DFT results

## Sn4Pt in No. 68, +1% isotropic strain within the (001) plane
revPBE results
computed band-gap energy: 0.00 eV
measured: unstrained Sn4Pt (orthorhombic Sn4Pt type, Ccce): band gap = 0 eV (metallic, no gap)

## HCrO2 in No. 6, uniaxial [001] strain of -1.2%
GGA-PBEsol results
average volume per atom: 8.3 A^3/atom
measured: unstrained HCrO2 (Pmn21): volume = 7.82 Å³/atom (diffraction)